Rb2TiO3 in Cmcm, #63, gap: HSE06 / the Bethe-Salpeter equation (on r²SCAN's bands, from HSE06's gap) / optical gap (first bright exciton, based on the HSE06 fundamental gap): 3.64 eV
MnO(OH) in P21 / r²SCAN+U / largest atom-resolved magnetic moment: 3.40 μB / μ_0M: 1.39 T / lowest energy among non-FM spin configurations, referenced to FM: 8.3 meV per magnetic atom
Ca2SmPbN in P4/mmm, #123 / PBE / ρ_calc: 6.28 g cm⁻³ / Fermi-level density of states: 0.05 per eV per atom
CrSi2O6 in C2 / r²SCAN+U / average volume per atom: 13 Å^3/atom
skutterudite RhSb3 / r²SCAN+rVV10 / shear modulus G: 61 GPa / elastic modulus (E): 152 GPa
CaEr2O4 in Pnma, #62 / HSE06 (remark: 4f levels left out) / calculated lowest direct bandgap: 5.39 eV
Ba2CdSb2 in Ibam, #72 / r²SCAN+rVV10 / net spin moment: 0.0 μB/atom
Li3Mn2O5 in P-1, #2, gap: HSE06, wavelength: 589, thickness: 500 / r²SCAN+U with independent particles and HSE06's gap, where absorption reaches 1 per μm (remark: by direct transitions alone, 0.46 eV above the indirect gap) / E(α = 1 μm⁻¹): 2.54 eV
Cs2Pt3Te2O12 in C2/m, #12 / HSE06 / calculated VBM–CBM gap: 2.7 eV
TiVTe in F-43m, #216 / PBE / ρ_calc: 6.15 g cm⁻³ / energy relative to competing phases: 665 meV atom⁻¹ / cohesive energy E_c: 4.17 eV per atom / Fermi-level density of states: 1.33 per eV per atom
B2O3 in P61, #169 / r²SCAN / formation enthalpy: -2.5 eV per atom; vs lab value: B2O3 (phase not stated): formation enthalpy = -2.6398 eV/atom (298.15 K, crystalline)
ScMgB in P-3m1 / r²SCAN / formation enthalpy: -0.4 eV per atom
Ba2CdPb in Fm-3m, #225 / r²SCAN / shear modulus G: 17.5 GPa / elastic modulus (E): 43 GPa
NaNO2 in C2/c, #15 / r²SCAN / average volume per atom: 13 Å^3/atom; vs lab value: NaNO2 (Imm2): volume = 13.92 Å³/atom (diffraction)
GaAl2CrO6 in R3, #146 / r²SCAN+U / average volume per atom: 9 Å^3/atom
YCrO3 in Pnma / r²SCAN+U / weak ferromagnetic magnetization μ_0M: 17.3 mT
NbS2 in R3m, #160 / PBE / formation enthalpy: -1.1 eV per atom; vs lab value: NbS2 (phase not stated): formation enthalpy = -356 kJ/mol (298.15 K)
FeOsO4 in P21/c, start: r²SCAN / DFT (r²SCAN) / band gap of the r2SCAN starting point for G0W0: 0.20 eV
RbCrCl3 in P21/c, #14 / r²SCAN+rVV10 / average volume per atom: 26 Å^3/atom
SrAu2In2 in Pnma, #62 / r²SCAN / ρ_calc: 9.53 g cm⁻³ / energy relative to competing phases: -15 meV atom⁻¹ / cohesive energy E_c: 3.33 eV per atom / Fermi-level density of states: 0.43 per eV per atom
LuBO3 in Cmc21, #36 / r²SCANh / calculated VBM–CBM gap: 4.4 eV
Hf6RuSb2 in P-62m, #189 / r²SCAN / net spin moment: 0.0 μB/atom
KMnF4 in P21/c / PBE / formation enthalpy: -2.6 eV per atom
Na2CoH5 in P4/mmm / DD-r²SCANH / difference between the lowest direct and fundamental band gaps (E_dir − E_g) in DD-r2SCANH: 0.09 eV
Cs3Ta2Te6 in Amm2, #38 / r²SCAN / formation enthalpy: -0.9 eV per atom
Mg(BF4)I in P42/ncm, #138 / a learned potential, quasi-harmonic to first order, on a structure that the potential relaxed and DFT didn't / orientationally averaged coefficient of linear thermal expansion α at 300 K from a machine-learned interatomic potential: 20.0 ppm/°C / thermodynamic Grüneisen parameter at 300 K computed with a machine-learned interatomic potential: 1.12 / MLIP-predicted isochoric thermal pressure coefficient at 300 K: 2.02 MPa/K / linear thermal expansion coefficient along the a axis at 300 K from a machine-learning potential: 21.2 ppm/°C / linear thermal expansivity parallel to b at T = 300 K (machine-learned force field): 21.2 ppm/°C / coefficient of linear thermal expansion parallel to c at 300 K (machine learning force field): 17.6 ppm/°C
K2HgCrF6 in Fm-3m, #225 / r²SCAN+U / formation enthalpy: -2.6 eV per atom
ZrNi3B2 in P6/mmm, #191 / r²SCAN / ρ_calc: 7.63 g cm⁻³ / cohesive energy E_c: 5.81 eV per atom / Fermi-level density of states: 0.659 per eV per atom
LiMnTaO4 in Imma / r²SCAN+U / formation enthalpy: -2.7 eV per atom
ScHf3N5 in Cm / r²SCAN+rVV10 / average volume per atom: 13 Å^3/atom
KCu4S3 in P4/mmm, #123 / r²SCAN / average volume per atom: 17 Å^3/atom
Ti3Cu2As4 in R-3m, #166 / r²SCAN (remark: the magnetic order is undecided) / net spin moment: 0.0 μB/atom